Simulation summary

## LiAg6Cd in P4/mmm
PET-OMat-S (machine-learned potential) results
isotropic shear modulus μ (Hill approximation): 20.26 GPa
Young's modulus (Voigt–Reuss–Hill average): 55.48 GPa
C11: 85.52 GPa
C12: 62.78 GPa
C13: 64.25 GPa
C33: 82.91 GPa

## In2GaAs3 in Imm2
DFT-PBEsol results
lowest zone-centre optic mode frequency (negative when imaginary): 51.27 cm-1

## InGaBi2 in P4/mmm
LAK results
D(E) averaged from about 0.2 eV below to about 0.2 eV above EF: 0.485 states/eV per atom
average Fermi velocity: 10.15 10⁵ m/s

## thallium lead iodide (TlPbI3) in Pm-3m
PET-OMAD-S (machine-learned potential) results
mean atomic volume: 47 Å3/atom
lab value: TlPbI3 (Cmcm): volume = 40.81 Å³/atom (diffraction)